First-principles data

Task: estimate the DFT (PBEsol) result for HfMoSe5 in I4mm (at 3 GPa).
Answer: unit-cell edge length a 6.780 angstrom, lattice parameter c 11.02 angstrom, density 4.388 g/cm³, mean nearest-neighbour distance 2.355 angstrom, shortest Se–neighbor distance in the first coordination shell 2.271 angstrom and distance from Se to its farthest first-shell neighbor 2.482 angstrom

Q: What does rigid-ion Morse (force field) give for Sr2SnTiO6 in I4/m (remark: doubtful)?
A: The mean atomic volume is 13 A^3/atom.

Task: estimate the DFT (PBEsol) result for GaScAl2O6 in No. 146.
Answer: hole effective mass (harmonic mean over directions) 1.639 m_0

Q: What does r²SCAN+rVV10 give for AlB3N4 in P-6m2 (remark: doubtful: it includes the strain energy of another functional's geometry)?
A: The formation energy from the elements is -0.8 eV per atom.

Task: estimate the PET-OMat-S (machine-learned potential) result for GeBi2S2Te2 in No. 119.
Answer: formation energy from the elements -0.1 eV per atom

Task: estimate the DFT (r2SCAN) result for ZrMoSi in P-62m.
Answer: density of states within about 0.2 eV of the Fermi energy 1.014 states/eV per atom

Q: What does DFT (PBE) give for ZrMoN2 in No. 187?
A: The mean atomic volume is 11 A^3/atom.

Q: What does DFT (PBEsol) give for Ga2S2Se in No. 44 (remark: without LO-TO splitting)?
A: The highest-frequency Γ mode without LO–TO splitting is 333 cm⁻¹.

Task: estimate the DFT (PBEsol) result for ScBa2TaO6 in P4/mmm.
Answer: mean atomic volume 14 A^3/atom

Task: estimate the DFT (LDA) result for orthorhombic perovskite SrZrO3 in No. 62 (-2% [010] uniaxial strain).
Answer: computed VBM–CBM gap 3.7 eV

Q: What does DFT (PBE) give for Sr2ZrRuO6 in P4/mbm?
A: The magnetic moment is 0.2 μ_B/atom.

Task: estimate the PBE+D4 result for NaMgSb in No. 129 (under biaxial strain of -1.2% in the (001) plane) (remark: doubtful: the cell isn't fully relaxed).
Answer: strain energy Es 1.608 meV/atom and mean biaxial stress (tension positive) -0.797 GPa

Q: What does SevenNet-0 (machine-learned potential) give for RuFeAl2 in P4/mmm?
A: The formation energy from the elements is -0.5 eV per atom.

Task: estimate the DFT (PBE) result for LiIr2Tl in No. 194 (remark: doubtful: it includes the strain energy of another functional's geometry).
Answer: formation energy from the elements 0.4 eV per atom

Q: What does rev-vdW-DF2 give for SiC in No. 194?
A: The mean atomic volume is 15 A^3/atom.
In experiments on SiC (27-layer polytype, R3m), the volume is 10.34 Å³/atom (diffraction).

Task: estimate the DFT (PBEsol) result for Cs2AgYI6 in P4/mmm.
Answer: formation energy from the elements -1.4 eV per atom

Task: estimate the DFT (LDA) result for hexagonal ZnS.
Answer: mean atomic volume 19 A^3/atom
When ZnS (P63mc) is measured, the volume is 19.81 Å³/atom (diffraction).

Task: estimate the WC result for SrMn2As2 in No. 164 (FM ordering).
Answer: magnetic moment 0.9 μ_B/atom

Q: What does DFT (PBEsol) give for SiSn in Fm-3m?
A: The density of states within about 0.2 eV of the Fermi energy is 0.542 states/eV per atom and the mean magnitude of the group velocity on the Fermi surface is 12.94 10⁵ m/s.

Q: What does optB88-vdW give for ZrTaTi2Si4 in No. 65 (under biaxial strain of -0.75% in the (001) plane)?
A: The density of states within about 0.2 eV of the Fermi energy is 0.561 states/eV per atom.

Task: estimate the PET-OMAD-S (machine-learned potential) result for ordered HfW0.5Mo1.5N3 in No. 156 (under biaxial strain of -2.25% in the (0001) plane).
Answer: mean atomic volume 10 A^3/atom

Task: estimate the DFT (PBE) result for CdGa2O4 spinel.
Answer: me* 0.19 m_0

Q: What does RPBE+U give for delafossite-type CuTaN2 (under biaxial strain of +1.6% in the (10-10) plane)?
A: The computed direct gap Eg,dir is 1.254 eV.

Task: estimate the DFT (PBEsol) result for SrPbTiSnO6 in No. 47.
Answer: computed direct gap Eg,dir 2.736 eV